Calculated properties

Q: What does r2SCAN meta-GGA give for LiMg2Al2PTe4 (Cc)?
A: The atomic volume is 29.1 Å3/atom.

Q: What does r2SCAN+U give for SrV2As2O8 (#100)?
A: The atomic volume is 13.6 Å3/atom.

Q: What does r2SCAN meta-GGA give for Zr2N2Po (#15)?
A: The atomic volume is 19.4 Å3/atom.

Q: What does r2SCAN meta-GGA give for intermetallic Pd16AlBi7 (#107)?
A: The atomic volume is 18.2 Å3/atom.

Task: estimate the r2SCAN meta-GGA result for Ag2MgSn3Se2S6 (#166).
Answer: atomic volume 22.9 Å3/atom

Q: What does r2SCAN meta-GGA give for intermetallic CoIr3Ga2Al2 (#224)?
A: The atomic volume is 13.2 Å3/atom.

Task: estimate the r2SCAN meta-GGA result for La3CSb (P4/mbm).
Answer: atomic volume 27.9 Å3/atom

Q: What does r2SCANh give for ordered Hg0.25Zn0.75Be2Se3 (#8)?
A: The atomic volume is 19.4 Å3/atom.

Task: estimate the r2SCAN meta-GGA result for K3SbO (#1).
Answer: atomic volume 31.7 Å3/atom

Q: What does r2SCAN meta-GGA give for the nickel rhodium arsenide NiRhAs (#129)?
A: The atomic volume is 13.1 Å3/atom.
When it is measured, the volume is 12.93 Å³/atom (diffraction).

Task: estimate the r2SCAN meta-GGA result for Cu3Mg2In3Si4S16 (#81).
Answer: atomic volume 22.2 Å3/atom

Q: What does r2SCAN meta-GGA give for the potassium zinc phosphide KZnP (#194)?
A: The atomic volume is 24.1 Å3/atom.
Measurements on it find a volume of 24.48 Å³/atom (diffraction).

Task: estimate the r2SCAN meta-GGA result for lithium aluminum disulfide (#122).
Answer: atomic volume 19.8 Å3/atom

Task: estimate the r2SCAN+U result for the titanium vanadium oxide TiVO4 (#113).
Answer: atomic volume 10.1 Å3/atom

Task: estimate the r2SCAN+rVV10 result for Si3Te4 (#166).
Answer: atomic volume 25.4 Å3/atom

Task: estimate the HSE06+D3 result for Zn4OTe2S (#82).
Answer: atomic volume 20.4 Å3/atom

Task: estimate the DFT (PBEsol) result for Ta14Nb4W6GeS3 (P4mm).
Answer: atomic volume 16.7 Å3/atom

Task: estimate the r2SCAN+rVV10 result for In4SbP3 (P-43m).
Answer: atomic volume 27.6 Å3/atom

Task: estimate the r2SCAN meta-GGA result for the titanium aluminum oxide Ti6Al2O (#225).
Answer: atomic volume 15.0 Å3/atom

Q: What does r2SCAN meta-GGA give for gamma-Ni31Si12?
A: The atomic volume is 10.7 Å3/atom.
Measurements on Ni31Si12 (P321) find a volume of 11.01 Å³/atom (diffraction).

Task: estimate the r2SCAN meta-GGA result for the sodium copper tantalum oxide NaCu2Ta4O12 (#59).
Answer: atomic volume 11.5 Å3/atom

Task: estimate the HSE06 hybrid DFT result for CuGaSnSeS3 (P1).
Answer: atomic volume 23.2 Å3/atom

Q: What does DFT (PBEsol) give for TaNbRe2 (Fm-3m)?
A: The atomic volume is 15.9 Å3/atom.

Q: What does r2SCAN meta-GGA give for the copper scandium titanium sulfide CuScTi2S6 (#8) (spin-restricted)?
A: The atomic volume is 19.5 Å3/atom.